Computed values

- (100)-oriented W2CoPtP2 surface [Pmn2_1], 5.9 Å thick: GGA-PBEsol calculated E_gap 0.00 eV
- (110)-oriented tetragonal AGS surface, 5.9 Å thick: HSE06@PBE calculated E_gap 2.69 eV [experiment: bulk AgGaS2 (I-42d): band gap 2.73 eV]
- (001)-oriented tin(IV) sulfide surface [Fd-3m], 5.2 Å thick: HSE06@PBE calculated E_gap 2.22 eV [experiment: bulk SnS2 (hexagonal, P-3m1): band gap 2.3 eV]
- Hf3Se5Te, freestanding sheet: HSE calculated E_gap 0.85 eV
- B4 magnesium sulphide: HSE06@PBE calculated E_gap 4.49 eV
- GaAlN2, (110) film, about 8 Å thick ({100} on the underlying cubic axes): HSE calculated E_gap 2.15 eV
- (100)-oriented BaBiO2Br surface [I4mm], 4.1 Å thick: GGA-PBEsol calculated E_gap 2.72 eV
- (100)-oriented InAgTe2 surface [P-42_1m], 11.0 Å thick: GGA-PBE calculated E_gap 0.43 eV [experiment: bulk InAgTe2 (I-42d): band gap 1.0 eV (approximate)]
- lithium selenogallate [I-42d]: HSE06@PBE calculated E_gap 3.07 eV [experiment: band gap 3.4 eV (powder, optical band gap)]
- YScAl4N6 [Cm]: GGA-PBEsol calculated E_gap 2.53 eV
- ordered Zr0.5Ti0.5O2 [I-4m2]: HSEsol calculated E_gap 3.71 eV [experiment: Zr0.5Ti0.5O2 (alloy, Pbcn): band gap 3.65 eV (diffuse reflectance at room temperature)]
- cesium trichlorochromate(II) [C2/m], (100) facet, 18.6 Å thick: LDA (remark: not the ground state; doubtful: the gap is so narrow that the bands may be crossed or inverted) calculated E_gap 0.14 eV
- (11-20)-oriented AlBNP surface [P3m1], 9.5 Å thick: HSE06@PBE calculated E_gap 2.41 eV
- (001)-oriented m-hafnium dioxide surface, 10.5 Å thick: HSE (remark: doubtful: a label or description may not fit the structure that was computed) calculated E_gap 5.85 eV [experiment: bulk HfO2 (monoclinic, P21/c): band gap 5.8 eV]
- Ru2RhNiAl4 [Cmmm]: GGA-PBEsol calculated E_gap 0.00 eV
- (11-20)-oriented YAl2Si2 surface [P-3m1], 8.4 Å thick: r²SCAN+SOC calculated E_gap 0.00 eV [experiment: bulk YAl2Si2 (CaAl2Si2 type, P-3m1): band gap 0 eV (a metal, no gap)]